Computed values

At the r2SCAN level, B substituting for C (site 2 of 2) in Pb3C2Ge [P3m1] (25% B) shows an a-axis length of 3.945 Å, a unit cell dimension c of 10.21 Å, an average bond length at the dopant site (4 nearest neighbors) of 2.360 Å and an atomic volume change ΔΩ/Ω0 of 0.256 %.
According to PBEsol, tetragonal Si3Ge [P-4m2, tetragonal] has an a-axis length of 3.880 Å, a unit cell dimension c of 5.485 Å, a crystal density of 3.155 g/cm3, an average nearest-neighbor distance of 2.368 Å and a mean interatomic distance between silicon and its 4 nearest neighbouring atoms of 2.370 Å.
At the PBEsol level, monoclinic Al4GeO8 [C2/m, monoclinic] shows an a-axis length of 11.73 Å, a lattice constant b of 2.925 Å and a unit cell dimension c of 9.162 Å.
According to PBEsol, a substitutional Ag impurity (Ag_Au) in Au (1-in-27 replacement) has an a-axis length of 4.102 Å, an average bond length at the dopant site (12 nearest neighbors) of 2.891 Å and an atomic volume change ΔΩ/Ω0 of -0.154 %.
According to PBEsol, trigonal C5Si [P3m1, trigonal] (+0.75% biaxial strain in the (0001) plane ({111} of the parent cubic lattice)) has an a-axis length of 2.735 Å and a unit cell dimension c of 6.743 Å.
According to PBEsol, N incorporated on the O sublattice (N_O) (site 1 of 3) in orthorhombic Ta2O5 [Pbam, orthorhombic] (1-in-20 replacement) has an a-axis length of 5.721 Å, a lattice constant b of 11.97 Å, a unit cell dimension c of 3.584 Å, an average bond length at the dopant site (2 nearest neighbors) of 1.987 Å and an atomic volume change ΔΩ/Ω0 of 0.739 %.
According to PBEsol, Sn incorporated on the Sb sublattice (Sn_Sb) in cubic Ti4Sb3 [I-43d, cubic] (1-in-12 replacement) has an a-axis length of 8.106 Å, an average bond length at the dopant site (8 nearest neighbors) of 2.821 Å and an atomic volume change ΔΩ/Ω0 of 0.001 %.
At the r2SCAN level, Cu incorporated on the Zn sublattice (Cu_Zn) (next to 1 S and 3 Se) in monoclinic Cd2ZnSSe2 [Cm, monoclinic] (Cu doping level: 16.7%) shows an a-axis length of 15.38 Å, a lattice constant b of 4.143 Å, a unit cell dimension c of 9.968 Å, an average bond length at the dopant site (4 nearest neighbors) of 2.418 Å and an atomic volume change ΔΩ/Ω0 of -0.601 %.
According to LDA, P incorporated on the S sublattice (P_S) (next to 1 Sn and 2 Zr) in orthorhombic ZrSnS4 [Imma, orthorhombic] (1-in-16 replacement) has an a-axis length of 7.097 Å, a lattice constant b of 7.040 Å, a unit cell dimension c of 10.58 Å, an average bond length at the dopant site (3 nearest neighbors) of 2.662 Å and an atomic volume change ΔΩ/Ω0 of -0.810 %.
According to PBE+D3(BJ), 2H-NbS2 has an a-axis length of 3.302 Å, a unit cell dimension c of 11.89 Å, a crystal density of 4.643 g/cm3, an average nearest-neighbor distance of 2.466 Å and a mean layer spacing of 5.946 Å. When it is measured, a = 3.33, c = 11.95 Å (X-ray diffraction) and the density is 4.41 g/cm³ (hexagonal).
According to PBEsol, Ge incorporated on the Si sublattice (Ge_Si) (site 2 of 2) in tetragonal HfZrSi2O8 [I-4m2, tetragonal] (1-in-8 replacement) has an a-axis length of 6.611 Å, a unit cell dimension c of 6.007 Å, an average bond length at the dopant site (4 nearest neighbors) of 1.738 Å and an atomic volume change ΔΩ/Ω0 of 0.951 %.
According to PBEsol, Te incorporated on the S sublattice (Te_S) in a sheet of TiSSe (1-in-12 replacement) has an a-axis length of 3.426 Å, a thickness between the outermost atoms of 3.438 Å, an average bond length at the dopant site (3 nearest neighbors) of 2.745 Å and a relative change in area per atom of 0.754 %.